First-principles data

Ruddlesden–Popper Sr3Ti2O7, (001) biaxial strain, ε = +2% | GGA-PBE | mean atomic volume: 13.6 Å³ per atom; vs measured: unstrained Sr3Ti2O7 (I4/mmm): volume 12.92 Å³/atom (diffraction)
PdNiAuZn (F-43m) | GGA-PBEsol | heat of formation: -0.20 eV per atom
Ga2NP (Cm) | PBEsol+D3 | heat of formation: -0.37 eV per atom
YTiO2S (P4/mmm) | GGA-PBE (remark: without LO-TO splitting) | top zone-centre optical mode: 530 1/cm
NaAlTe2 (I4/mcm), uniaxial strain ε = +1.5% along [100] | PBE+D4 | E(ε) − E(0): 0.046 meV atom⁻¹ | uniaxial stress (tension positive): 0.054 GPa
CdMnTe2 (P3m1) | mBJ (remark: not the ground state) | magnetization M: 1.25 Bohr magnetons per atom
GaAl3O6 (R-3), R-3 order with 50% unlike pairs | PBE+D3(BJ) (remark: doubtful: it includes the strain energy of another functional's geometry) | E − E(R3 ordering): 3.102 meV atom⁻¹
Co4Ag3Al7 (P3m1) | SevenNet-l3i5 (machine-learned potential) | mean atomic volume: 14.8 Å³ per atom
CsCl (P63/mmc) | LDA+SOC | calculated minimum direct energy gap: 4.261 eV; vs measured: CsCl (Pm-3m): band gap 8.2 eV
W3Mn (R-3m), at the lattice parameters of W3Re | GGA-PBEsol | magnetization M: 0.37 Bohr magnetons per atom
AuReO4 (I4_1/a) | GGA-PBE | heat of formation: -1.01 eV per atom
ordered In0.5Ga0.25Al0.25As (Pm), (100) biaxial strain, ε = -1.5% | SevenNet-l3i5 (machine-learned potential) | mean atomic volume: 26.1 Å³ per atom